Cs2Bi2O5 (cesium bismuth oxide) [P1] by HSE06 -> calculated direct gap Eg^dir 3.44 eV, calculated E_gap with SO coupling 3.16 eV
Sr2CdTeO6 [P2_1/c] by HSE06 -> calculated direct gap Eg^dir 3.58 eV; vs experiment: band gap 3.8 eV (powder, diffuse reflectance)
HgIn4Se3 (mercury indium selenide) [Pmn2_1] by HSEsol -> calculated direct gap Eg^dir 0.24 eV, crystallographic density Dx 5.85 g/cc, decomposition energy (negative if stable) 117 meV per atom
CdNi7C32O32 [R3] by HSE06 -> calculated direct gap Eg^dir 2.62 eV